NaIO3 (Pnma) / r2SCAN+rVV10 / E_form: -1.01 eV atom⁻¹; vs lab value: formation enthalpy -481.8 kJ/mol (298.15 K, National Bureau of Standards evaluation of thermochemical measurements)
Sb in Ag at 350 °C and +1 GPa / LDA (remark: positive pressure is hydrostatic tension) / solute-vacancy binding energy E_b: 0.381 eV / solute–vacancy exchange barrier: 0.529 eV / log10 impurity diffusivity [cm^2/s]: -14.26